Simulation summary

r2SCAN meta-GGA predicts that MnFeRh<sub>2</sub> (No. 225) has a bulk modulus B<sub>0</sub> of 202 GPa.
r2SCAN meta-GGA predicts that Ba<sub>4</sub>Hf<sub>3</sub>Nb<sub>4</sub>O<sub>15</sub> (No. 123) has an E<sub>form</sub> of -3.25 eV/atom.
r2SCAN meta-GGA predicts that Rh<sub>5</sub>Si<sub>4</sub> (No. 11) has an E<sub>form</sub> of -0.73 eV/atom.
r2SCAN meta-GGA gives ScPt2Al (Fm-3m) a magnetization M of 0.00 μ_B/atom.
r2SCAN meta-GGA predicts that AuHf<sub>23</sub>O<sub>48</sub> (No. 44) has a computed electronic band gap of 1.53 eV.
r2SCAN meta-GGA gives Zr3NiN (Cmcm) an atomic volume of 16.1 A^3/atom.
r2SCAN meta-GGA predicts that a (211)-oriented surface of Lu<sub>2</sub>RuAl (No. 123) has a work function of 3.30 eV.
BEEF-vdW, on RPBE's structures predicts that a (111)-oriented surface of Ir<sub>5</sub>Al<sub>8</sub> (No. 221) (slab: large) has a F adsorption energy (BEEF-vdW) of -1.65 eV.
HSE06 hybrid DFT gives GaSbS3 (Cmc21) a computed electronic band gap of 2.40 eV.
r2SCAN meta-GGA predicts that a (0001)-oriented surface of Mg<sub>2</sub>Ni<sub>3</sub>Ga (No. 166) (NSP calculation) has a work function of 3.74 eV.
HSE06 hybrid DFT gives NaGdCd<sub>10</sub>O<sub>8</sub>S<sub>4</sub> (No. 1) a computed electronic band gap of 1.47 eV.
r2SCAN meta-GGA predicts that Sr<sub>3</sub>MnGe<sub>2</sub>O<sub>9</sub> (No. 164) has a magnetization M of 0.00 μ_B/atom.
r2SCAN+rVV10 gives a (001)-oriented surface of N<sub>2</sub>H<sub>8</sub>ThW<sub>6</sub>S<sub>20</sub>Br<sub>8</sub>Cl<sub>6</sub> (No. 2) a semi-local DFT electron affinity (EA) of 2.54 eV and an ionization potential (semilocal DFT) of 4.86 eV.
HSE06 hybrid DFT gives HoOF (No. 62) (remark: 4f levels left out) a computed lowest direct bandgap of 7.30 eV and a computed E<sub>gap</sub> with SO coupling of 7.21 eV.
r2SCAN meta-GGA predicts that K<sub>3</sub>InS<sub>3</sub> (No. 12) has an E<sub>form</sub> of -1.28 eV/atom.
DD-RSH-CAM, as a correction to r2SCAN+rVV10 predicts that a (100)-oriented surface of PbF<sub>3</sub> (No. 31) has an E<sub>vac</sub> − E<sub>VBM</sub> (DD-RSH-CAM) of 10.48 eV and an electron affinity χ calculated with DD-RSH-CAM of 5.67 eV.
r2SCAN meta-GGA gives GeSiO4 (Cmmm) a self-trapping energy of the hole polaron of 0.10 eV and a depth of the hole polaron level of 0.96 eV.
r2SCANh gives HgTi<sub>15</sub>O<sub>32</sub> (No. 12) (NSP calculation) an atomic volume of 10.5 A^3/atom.
r2SCAN+rVV10 predicts that BaLa<sub>2</sub>Ga<sub>2</sub>Si<sub>3</sub> (No. 166) has a density ρ of 5.21 g/cc, a cohesive energy per atom of 4.59 eV/atom and a N(E<sub>F</sub>) of 0.341 per eV per atom.
r2SCAN meta-GGA gives Al<sub>2</sub>VO<sub>4</sub> (No. 74) a max. atomic moment of 2.07 Bohr magnetons, a μ_0M_s of 0.00 T and an energy of the lowest non-ferromagnetic order relative to the ferromagnetic state of -293 meV per magnetic atom.
r2SCAN+rVV10 predicts that Cd4Zn4SeS7 (P1) has an E<sub>form</sub> of -0.86 eV/atom.
HSE06 hybrid DFT predicts that BeAu<sub>2</sub>O<sub>4</sub> (No. 129) has a computed lowest direct bandgap of 3.17 eV and a computed E<sub>gap</sub> with SO coupling of 3.04 eV.
r2SCAN meta-GGA gives Cs<sub>3</sub>Ta<sub>2</sub>As<sub>4</sub>O<sub>12</sub>Cl (No. 14) an E<sub>form</sub> of -2.06 eV/atom.
r2SCAN meta-GGA gives Hf4Zr12C15 (Im-3m) a computed electronic band gap of 0.00 eV.
r2SCAN meta-GGA predicts that Cu<sub>2</sub>Ga (No. 189) has an elastic shear modulus of 51 GPa and a modulus of elasticity in tension of 136 GPa.
r2SCAN meta-GGA predicts that LiSr<sub>4</sub>B<sub>3</sub>N<sub>6</sub> (No. 229) has a bulk modulus B<sub>0</sub> of 79 GPa.
HSE06 hybrid DFT predicts that GeAs (No. 148) has a computed lowest direct bandgap of 1.90 eV. Experimentally, GeAs (monoclinic layered, C2/m) has a band gap of 0.8 eV (single crystal, 77 K, scanning tunnelling spectroscopy).
HSE06 hybrid DFT predicts that RuOF<sub>2</sub> (No. 65) has a computed electronic band gap of 2.35 eV.
r2SCAN meta-GGA predicts that Fe<sub>6</sub>GaTe<sub>2</sub> (No. 63) has an E<sub>form</sub> of 0.04 eV/atom.
r2SCAN meta-GGA gives Co<sub>2</sub>N (No. 58) a bulk modulus B<sub>0</sub> of 199 GPa.
r2SCAN meta-GGA predicts that SrPbTi<sub>2</sub>O<sub>6</sub> (No. 107) has an E<sub>form</sub> of -3.00 eV/atom.
r2SCAN+U predicts that CuVO3 (R3c) has a magnetization M of 0.00 μ_B/atom.